Calculated properties

## NaCdI3 (R-3), +1% biaxial strain in the (0001) plane
GGA-PBEsol results
remark: doubtful
reciprocal of the direction-averaged inverse hole effective mass: 1.036 mₑ

## Ni2Cu4Al9 (P-3m1), at 20 GPa
GGA-PBEsol results
atomic volume: 12.6 Å^3/atom

## In3AlNAs3 (P3m1), on the lattice of Ga3AlNAs3
r²SCAN results
N(E) within ~0.2 eV of EF: 0.059 states/eV per atom

## LaCu2O4 (I41/a)
GGA-PBEsol results
atomic volume: 11.8 Å^3/atom

## In5Ga3As8 (Pmm2), Pmm2 order with 54% unlike pairs
r²SCAN results
total energy minus that of the Pmm2 configuration in which 38% of pairs are unlike: 0.220 meV atom⁻¹

## NbAu2 (P6/mmm)
GGA-PBEsol results
enthalpy of formation: -0.18 eV per atom

## Ag2InSbSe4 (F222)
LDA results
N(E) within ~0.4 eV of EF: 0.289 states/eV per atom

## NaLiCuF6 (P-31m)
GGA-PBEsol results
enthalpy of formation: -1.72 eV per atom

## Ca3V2O7 (I4/mmm)
HSE06 results
calculated VBM–CBM gap: 0.00 eV

## Ta2TiMoSi4 (Pmm2), -1% uniaxial strain along [010]
HSE06 results
calculated VBM–CBM gap: 0.00 eV

## SrMnSn (P4/nmm), at 2 GPa
r²SCAN results
a-axis lattice constant: 4.618 Å
c-axis length: 7.574 Å
density ρ: 5.372 g/cc
avg. NN distance rNN: 3.003 Å
shortest Sn–neighbor distance in the first coordination shell: 2.815 Å
maximum distance from Sn to its first-shell neighbors: 2.815 Å
observed: SrMnSn (P4/nmm) at ambient pressure: a = 4.65, c = 7.74 Å (diffraction)

## carbon dioxide-III, -2.4% uniaxial strain along [100]
HSE06+D3 results
maximum distance from C to its first-shell neighbors: 1.162 Å

## Pd4NiCoSn2 (Pmmm)
SevenNet-0 (machine-learned potential) results
bulk modulus B: 158 GPa

## Co4NiVS8 (R3m)
r²SCAN results
enthalpy of formation: -0.67 eV per atom

## Cs2LiRhF6 (P-3m1), +1% uniaxial strain along [11-20]
HSE06 results
calculated VBM–CBM gap: 4.79 eV

## C5H4N2O2 (P21/m)
PBEsol+D3(BJ) results
calculated VBM–CBM gap: 2.69 eV

## Fe7Ni (Pmmm), -1.5% biaxial strain in the (001) plane
LDA results
N(E) within ~0.2 eV of EF: 1.187 states/eV per atom
degree of spin polarisation around EF: -15.63 %
largest single-site spin moment (m_max): 2.610 μ_B

## AuAg4 (Immm)
optB86b-vdW results
N(E) within ~0.2 eV of EF: 0.256 states/eV per atom

## Mg2Pd6B (Fm-3m), -1.5% uniaxial strain along [110]
GGA-PBEsol results
atomic volume: 14.2 Å^3/atom

## In3GaTe4, free-standing 2D crystal, +0.75% uniaxial strain along a shortest lattice vector
rSCAN results
remark: doubtful
electron affinity: 4.12 eV

## K2PtI6 (potassium hexaiodoplatinate(IV)) (P4/mnc)
HSE06@PBE results
calculated VBM–CBM gap: 1.35 eV
observed: band gap = 1.36 eV (powder)

## Cd2Hg5S4Se3 (R3m)
PET-OMat-S (machine-learned potential) results
minimum optical phonon frequency ω_min at the Γ point (imaginary modes negative): 15.13 cm⁻¹

## alpha-O (C2/m), -3% biaxial strain in the (100) plane
rVV10 results
net magnetic moment μ: 1.00 μB/atom

## C5OsSe5 (C2/c)
LDA results
reciprocal of the direction-averaged inverse hole effective mass: 1.098 mₑ

## Pu2O2S (plutonium(III) oxysulfide) (P-3m1)
LDA results
net magnetic moment μ: 2.00 μB/atom

## Pb2ZnWO6 (lead zinc tungstate) (I4/m)
WC results
remark: doubtful: it includes the strain energy of another functional's geometry
enthalpy of formation: -1.75 eV per atom

## Ni3In4Sn (P4mm), +1.5% uniaxial strain along [110]
SevenNet-0 (machine-learned potential) results
total energy per atom referenced to zero strain: 0.606 meV atom⁻¹
stress along the uniaxial loading direction (positive for tension): 0.697 GPa

## Sr4SiGe3 (Cm)
BEEF-vdW results
remark: doubtful: it includes the strain energy of another functional's geometry
enthalpy of formation: -0.57 eV per atom

## Mn2FeAl3 (P4/mmm)
LDA results
N(E) within ~0.4 eV of EF: 0.940 states/eV per atom
largest single-site spin moment (m_max): 1.928 μ_B
MAE per atom (> 0 for easy axis): 0.093 meV atom⁻¹
MAE density (easy axis if positive): 1.219 MJ/m³
orbital magnetic moment μL of the most magnetic species: 0.065 μ_B

## Pd3Zn (Fm-3m)
HSE06 results
calculated VBM–CBM gap: 0.00 eV

## Rb3NbSeTe3 (R3m)
DD-PBE0 results
calculated direct gap Eg,dir: 2.341 eV

## Ba5Ga6 (P-6m2)
HSE06 results
calculated VBM–CBM gap: 0.00 eV